First-principles data

ScB6As7 (R3, no. 146) (on the lattice of AlB6As7) was studied in PET-OMat-S (machine-learned potential), where its second-order elastic constant C44 equals 54.57 GPa, its Poisson's ratio (Voigt–Reuss–Hill average) equals 0.304, its polycrystalline longitudinal sound velocity equals 6.276 km s⁻¹, its transverse acoustic velocity v_T in polycrystalline form equals 3.330 km s⁻¹ and its Debye temperature (elastic) equals 447.2 K.
HgRu2P (Cmcm, no. 63) was studied in r2SCAN meta-GGA, where its E_f equals -0.19 eV per atom.
Within TM, MnTe (P6_3/mmc, no. 194) (remark: not the ground state) is found to have a theoretical VBM–CBM gap of 0.00 eV. When it is measured, the band gap is 1.3 eV (roughly, an indirect gap, at liquid-helium temperature, on a bulk sample).
Within DFT (PBEsol), Ta5Cr3 (P4/mmm, no. 123) is found to have a lowest zone-centre optic mode frequency (negative when imaginary) of 30.63 cm^-1.
Within DFT-LDA, TaCoNiAl (F-43m, no. 216) is found to have a theoretical VBM–CBM gap of 0.00 eV.
ZnCdSe2 (R3m) was studied in HSE06 hybrid DFT, where its theoretical VBM–CBM gap equals 1.75 eV. As measured, ZnCdSe2 (alloy, F-43m) has a band gap of 2.1 eV (experimental value quoted from Adachi's 2009 compilation).
Within HSE06 hybrid DFT, M'-type LuTaO4 (-0.75% biaxial strain in the (010) plane) (remark: doubtful: the result may have an error that comes from the set-up or the analysis) is found to have a median of the optical transition energies of 10.70 eV.
α-Mg2V2O7 (-1% uniaxial strain along [010]) was studied in r2SCAN meta-GGA, where its energy relative to the unstrained structure equals 0.528 meV per atom and its applied uniaxial stress (σ > 0 for tension) equals -1.441 GPa.